Computed values

Formula, Symmetry, System, Functional, Remark, Result, expt.
CdCl2-type CoCl2, R-3m, -, r²SCAN+rVV10, -, length of lattice vector a 3.525 Å; c-axis length 17.125 Å, "a = 3.553, c = 17.39 Å (CdCl2 type)"
Fe2TiO4, Imma, -, revPBE, -, V/N 11.1 Å³ per atom, Fe2TiO4 (Fd-3m): volume = 11.14 Å³/atom (diffraction)
orthorhombic SrZrO3, "Pnma, no. 62", -, PBE+D3, -, V/N 13.9 Å³ per atom, volume = 13.79 Å³/atom (diffraction)
Ni2Mo3O8, "P63mc, no. 186", -, optB88-vdW, -, total magnetic moment per atom 0.31 μB per atom, -
CeMoO4Cl, "Pc, no. 7", -, AM05, -, V/N 15.2 Å³ per atom, "volume = 15.71 Å³/atom (297 K, diffraction)"
dimorphite (As4S3), "Pnma, no. 62", -, DFT (PBEsol), -, V/N 25.6 Å³ per atom, volume = 26.08 Å³/atom (diffraction)
monoclinic WO2, P21/c, -, DFT (PBEsol), -, "length of lattice vector a 5.564 Å; b lattice parameter 4.896 Å; c-axis length 5.655 Å; ∠(a, c) 120.88 deg", "a = 4.86, c = 2.77 Å (distorted rutile, rutile-type subcell of distorted form, on the paper's own axes)"
spinel CdFe2O4, Fd-3m, -, BEEF-vdW, in its own antiferromagnetic order, total magnetic moment per atom 0.00 μB per atom, -
OsSe2, "Pa-3, no. 205", -, DFT-LDA, -, heat of formation -0.27 eV/atom, "formation enthalpy = -0.4698 eV/atom (powder, 298 K, torsion effusion decomposition pressures)"
YGa, Cmcm, -, HSEsol, -, total magnetic moment per atom 0.08 μB per atom, -
Cs3Bi2Br9 perovskite, -, -, r²SCANh, -, calculated electronic band gap 3.38 eV, "optical gap = 2.6 eV (trigonal layered perovskite derivative, powder, UV-vis diffuse reflectance)"
Tl2SeO4, "Pnma, no. 62", -, "r²SCAN+rVV10, corrected for spin-orbit coupling", -, calculated Eg^dir 3.52 eV, -
perovskite KZnF3, -, -, B3LYP, -, K0 75 GPa, "bulk modulus = 79.97 GPa (perovskite, 295 K, adiabatic, ultrasonic pulse)"
perovskite LaInO3, -, -, r²SCAN0, -, heat of formation -2.85 eV/atom, -
CeRh3, "Pm-3m, no. 221", -, DFT (r2SCAN), -, heat of formation -0.66 eV/atom, -
Mo5Ge3, P63/mcm, -, vdW-DF2, -, length of lattice vector a 7.622 Å; c-axis length 5.280 Å, -
zincblende ZnSe, "F-43m, no. 216", -, BLYP, -, rigidity modulus μ of the isotropic aggregate 26.4 GPa; Young's modulus (isotropic average) 67.0 GPa; Poisson's ratio of a randomly oriented polycrystal 0.269; second-order elastic constant C11 71.5 GPa; second-order elastic constant C12 36.9 GPa; second-order elastic constant C13 36.9 GPa, "shear modulus = 29.1 GPa, Young's modulus = 70 GPa, Poisson's ratio = 0.28 (zinc blende), C11 = 80.96 GPa (cubic, single crystal, 298 K, constant E), C12 = 48.81 GPa (cubic, single crystal, 298 K)"
Mo2BC, "Cmcm, no. 63", -, HSE06+D3, -, Debye temperature TD 782 K, "Debye temperature = 529 K (orthorhombic, polycrystal, calorimetric, computed per mole of Mo atoms, not per all atoms)"
Rb2ZrF6, "P-3m1, no. 164", -, r²SCAN+rVV10, -, length of lattice vector a 6.064 Å; c-axis length 4.698 Å, "a = 6.16, c = 4.82 Å (diffraction)"
Cs2AgBiBr6, Fm-3m, -, optB86b-vdW, -, K0 26 GPa, bulk modulus = 27.3 GPa
skutterudite EuOs4Sb12, -, -, B3LYP, -, calculated electronic band gap 0.61 eV, -
Tm2CdS4, "Fd-3m, no. 227", -, optB88-vdW, -, heat of formation -1.81 eV/atom, -
NaCl-type CeN, -, -, optB86b-vdW, -, V/N 15.9 Å³ per atom, volume = 15.73 Å³/atom (diffraction)
NiPS3, "C2/m, no. 12", geometry from r2SCAN plus rVV10 nonlocal correlation, PBEsol with its own U and V, -, calculated electronic band gap 2.13 eV, "band gap = 1.8 eV (monoclinic layered, single crystal, spectroscopic ellipsometry)"